At the r²SCAN+D3(BJ) level, AuCl3 in P21/c (-1% uniaxial strain along [100]) shows an atomic volume of 25.8 A^3/atom. Measurements on unstrained AuCl3 (P21/c) find a volume of 26.81 Å³/atom (diffraction).
According to DFT-PBEsol, MgHg4Se2Te3 in I-4m2 has an atomic volume of 32.1 A^3/atom.
According to HSE06+D3, Zr₅SSe₉ in P3m1, trigonal has an atomic volume of 25.7 A^3/atom.
At the MS0 level, BaNiSe2O8 in R-3 shows an atomic volume of 13.8 A^3/atom.